Computed values

Cr2W5 in C2/m, -2.4% biaxial strain in the (010) plane / PBEsol / DOS within ~0.2 eV of EF 0.578 states/eV per atom / ΔE vs. the undeformed cell 32.20 meV per atom / mean in-plane stress σ∥ (positive = tensile) -14.71 GPa
UCu2Si2 in P4/nmm / mBEEF / DOS within ~0.2 eV of EF 0.896 states/eV per atom / spin polarization near EF 65.10 % / highest spin moment of any atom 2.224 μB [experiment: UCu2Si2 (I4/mmm): ordered moment 2 μB (for U, neutron powder diffraction)]